{"compound": "CsNbB2O6", "space_group": "Pmn21", "method": "r2SCAN+rVV10", "volume [Å³ per atom]": 14.5, "observed": "volume = 14.58 Å³/atom (diffraction)"}